compound  symmetry  system  functional  mean atomic volume [Å3/atom]  lab value
ordered Hg0.75Zn0.25S  P-43m, No. 215  P-43m order  PBEsol  23.7  -
HfMoW2O10  Cm, No. 8  -  PBEsol  13.6  -
Sm2YMn4Sn4  Immm  -  PET-OMat-S (machine-learned potential)  22.5  -
orthorhombic In2W3O12  -  +3% biaxial strain in the (001) plane  PBEsol  19.6  unstrained In2W3O12 (Pbcn): volume = 18.38 Å³/atom (diffraction)
Sb2STe2  P2/m, No. 10  +1% uniaxial strain along [010]  HSE06+D3  30.0  -
Bi8Te3  R-3m, No. 166  -1% biaxial strain in the (0001) plane  PBEsol  33.7  -
ZrTa2CrC4  R3m, No. 160  -  MACE-MPA-0 (machine-learned potential)  10.9  -
La2Cr3Si  P63/mmc  -  MACE-MPA-0 (machine-learned potential)  19.3  -
anti-CdI2-type Ti2O  P-3m1, No. 164  -0.5% uniaxial strain along [0001]  PBEsol  11.9  -
CoPt2Al5  I4/mmm, No. 139  -  r2SCAN  14.1  -
BaSbAs  P21/m  +1% uniaxial strain along [001]  MACE-MPA-0 (machine-learned potential)  33.4  -
GaAl4N2P3  R3m, No. 160  -  r2SCAN  16.3  -